Calculated properties

| Crystal | Space group | System | Functional | Remark | Result | experiment |
|---|---|---|---|---|---|---|
| anatase-type ZrO₂ | No. 141 | - | GW (G0W0@PBEsol) | - | calculated min. direct gap 6.036 eV | ZrO2 (monoclinic, P21/c): smallest direct gap = 5.3 eV (electron energy loss spectroscopy) |
| ordered ZnIn₀.₅Al₁.₅O₄ | No. 166 | - | DFT (PBEsol) | - | atomic volume 10.3 Å^3/atom | - |
| ordered Cd₀.₇₅Mg₀.₂₅S₀.₇₅Se₀.₂₅ | No. 160 | - | PET-OMAD-S (machine-learned potential) | without LO-TO splitting | top zone-centre optical mode 327 1/cm | - |
| KLaHf₂O₆ | No. 38 | at 8 GPa | mBJ | - | calculated band gap 3.96 eV | - |
| Sn2Re2S7Se | P3m1 | - | DFT (PBE) | - | density of states N(E) averaged over approximately EF ± 0.4 eV 0.357 states/eV per atom | - |
| Pd₂NiSi₆ | No. 139 | - | r2SCAN meta-GGA | - | ΔHf -0.21 eV per atom | - |
| In2GaSe3 | - | sheet, +0.5% uniaxial strain along a shortest lattice vector | DFT (PBEsol) | - | IP 5.84 eV | - |
| cubic perovskite PbSnO3 | Pm-3m | - | DFT (PBE) | - | atomic volume 14.0 Å^3/atom | PbSnO3 (Fd-3m): volume = 15.39 Å³/atom (diffraction) |
| ScCl3 | - | sheet, on the lattice of FeCl3 | DFT (PBE) | - | hole effective mass mh* harmonically averaged over directions 0.772 m₀ | - |
| Ruddlesden-Popper Sr₂SnO₄ | No. 139 | +1% biaxial strain in the (001) plane | PBEsol+D3 | - | electron effective mass m* 0.35 m₀ | - |
| rock-salt RbBr | Fm-3m | - | PBEsol+D3 | - | atomic volume 40.3 Å^3/atom | volume = 40.65 Å³/atom (diffraction) |
| Na2TaNbO6 | P4/m | - | DFT-LDA | - | electron effective mass m* 0.41 m₀ | - |
| InSc₃O₆ | No. 8 | +3.6% biaxial strain in the (010) plane, other dimensions held | DFT (PBE) | - | electron effective mass m* 0.56 m₀ | - |
| rock-salt ZrN | Fm-3m | +0.75% uniaxial strain along [001] | DFT (PBEsol) | - | ρ_calc 7.361 g/cm³; mean nearest-neighbor separation 2.275 Å; minimum distance from N to its nearest neighbors 2.275 Å; maximum first-shell bond length around nitrogen 2.294 Å; average Poisson strain -0.123 % | unstrained ZrN (NaCl type, Fm-3m): density = 7.349 g/cm³ (X-ray density) |
| WZ AlAs | - | on the lattice of GaAs | r2SCAN meta-GGA | doubtful | electron effective mass m* 0.32 m₀ | unstrained AlAs (F-43m): electron mass = 0.71 m_e (density-of-states, X minimum) |
| Pb₃SO₆ | No. 63 | - | r2SCAN meta-GGA | doubtful: it includes the strain energy of another functional's geometry | ΔHf -1.51 eV per atom | Pb3SO6 (P21/m): formation enthalpy = -1373.1 kJ/mol, or -1.4231 eV/atom (298 K) |